First-principles data

With the RPA on the volume (on r2SCAN's orbitals), we obtain for Fr4SnTe4 (I-42m) a RPA atomic volume of 51.64 Å^3/atom.

With the RPA on the volume (on r2SCAN's orbitals), we obtain for MgPt7 (Fm-3m, #225) a RPA atomic volume of 15.19 Å^3/atom.

Calculations on SrTh2H6 (Immm) with the RPA on the volume (on r2SCAN's orbitals) yield a RPA atomic volume of 13.92 Å^3/atom.

Calculations on Sr3O(OH)4 (P-3m1, #164) with the RPA on the volume (on r2SCAN's orbitals) yield a RPA atomic volume of 13.80 Å^3/atom.

In experiments on Li2B2Se5 (C2/c), the volume is 18.25 Å³/atom (diffraction). With the RPA on the volume (on r2SCAN's orbitals), we obtain for Li2B2Se5 (C2/c, #15) a RPA atomic volume of 18.28 Å^3/atom.

With the RPA on the volume (on r2SCAN's orbitals), we obtain for Ti3VN4 (Cmmm) a RPA atomic volume of 9.38 Å^3/atom.

Calculations on Li2Cr2B4O9(OH)3 (P1, #1) with the RPA on the volume (on r2SCAN's orbitals) yield a RPA atomic volume of 7.33 Å^3/atom.

Calculations on Li3WO4(OH) (P-1, #2) with the RPA on the volume (on r2SCAN's orbitals) yield a RPA atomic volume of 9.30 Å^3/atom.

With the RPA on the volume (on r2SCAN's orbitals), we obtain for La2HfO5 (C2/c, #15) a RPA atomic volume of 14.06 Å^3/atom.

As measured, NaOH (P21/m) has a volume of 10.98 Å³/atom (diffraction). Calculations on caustic soda (NaOH) (Pbcm, #57) with the RPA on the volume (on PBEsol's orbitals) yield a RPA atomic volume of 9.66 Å^3/atom.

Calculations on MgReN3 (Ama2, #40) with the RPA on the volume (on r2SCAN's orbitals) yield a RPA atomic volume of 19.29 Å^3/atom.

With the RPA on the volume (on r2SCAN's orbitals), we obtain for CsAgI2 (Cmcm, #63) a RPA atomic volume of 39.92 Å^3/atom.

With the RPA on the volume (on r2SCAN's orbitals), we obtain for NaV3O6 (P6_3/m, #176) a RPA atomic volume of 10.63 Å^3/atom.

When UIr2 (Fd-3m) is measured, the volume is 17.64 Å³/atom (diffraction). Calculations on UIr2 (P6_3/mmc, #194) with the RPA on the volume (on r2SCAN's orbitals) yield a RPA atomic volume of 17.14 Å^3/atom.

With the RPA on the volume (on r2SCAN's orbitals), we obtain for FeCo8Ir3B4 (Pm, #6) a RPA atomic volume of 10.30 Å^3/atom.

As measured, CoO(OH) (P63/mmc) has a volume of 7.77 Å³/atom (diffraction). With the RPA on the volume (on r2SCAN's orbitals), we obtain for cobalt(III) oxide hydroxide (CoO(OH)) (R3m, #160) a RPA atomic volume of 7.91 Å^3/atom.